[PET-OMAD-S (machine-learned potential)] Li2TaNbO6 [R3], +1.5% biaxial strain in the (11-20) plane: energy relative to the unstrained cell = 3.793 meV/atom, mean in-plane stress, positive in tension = 3.715 GPa
[DFT-LDA] wurtzite AlAs [P6_3mc], +3% biaxial strain in the (0001) plane (remark: without LO-TO splitting): highest zone-center phonon frequency = 351 cm⁻¹ [measured: unstrained AlAs (zinc blende, F-43m): highest zone-centre phonon 363 cm⁻¹ (Raman)]
[GGA-PBEsol] CaSrHfZrO6 [F-43m]: volume = 13.8 Å³ per atom
[GGA-PBE] ZnSnSSe [P4/mmm]: density of states within about 0.2 eV of the Fermi level = 0.232 states/eV per atom, mean Fermi velocity = 8.045 10⁵ m/s
[RPBE] NiAg2In [P3m1], at 8 GPa: volume = 16.8 Å³ per atom
[LDA (VWN)] Ta4WTiC6 [C2/m]: density of states within about 0.4 eV of the Fermi level = 0.335 states/eV per atom
[GGA-PBEsol] InBAl2N4 [Cm]: density = 4.739 g/cm³, mean distance to the nearest neighbour = 1.762 Å, lattice constant a = 11.08 Å, lattice constant b = 3.075 Å, lattice constant c = 5.425 Å, β of the conventional cell = 116.7 °
[r²SCAN] Sn2HfSiO8 [Cmm2]: theoretical band gap = 2.68 eV
[PET-OMat-S (machine-learned potential)] TiTaCo6 [P4/mmm], +2% uniaxial strain along [100], other dimensions held: energy relative to the unstrained cell = 4.086 meV/atom, uniaxial stress, positive in tension = 5.394 GPa
[PBE+D3(BJ)] NbMoS2Se2 [P3m1], -3.6% biaxial strain in the (0001) plane: density of states within about 0.2 eV of the Fermi level = 0.480 states/eV per atom, energy relative to the unstrained cell = 38.26 meV/atom, mean in-plane stress, positive in tension = -9.219 GPa
[GGA-PBE] LiMo3O4 [Cmmm], at 20 GPa: lattice constant a = 6.101 Å, lattice constant b = 8.903 Å, lattice constant c = 2.665 Å, density = 8.232 g/cm³, mean distance to the nearest neighbour = 1.909 Å
[GGA-PBE] 4H-Ge, +2.4% biaxial strain in the (0001) plane (remark: without LO-TO splitting): highest zone-center phonon frequency = 263 cm⁻¹ [measured: unstrained Ge (diamond cubic, Fd-3m): highest zone-centre phonon 300.5 cm⁻¹ (300 K, micro-Raman spectroscopy)]
[GGA-PBE] Cs2Mg5V2Sn [I4/mmm]: formation energy = 0.48 eV per atom
[GGA-PBE] CrTiHfN3 [P3m1], -2% biaxial strain in the (0001) plane: volume = 9.8 Å³ per atom
[RPBE] NaI [Fm-3m]: theoretical smallest direct gap = 3.918 eV [measured: band gap 5.8 eV]
[r²SCAN] Ba2TiRuO6 [Fm-3m]: formation energy = -2.74 eV per atom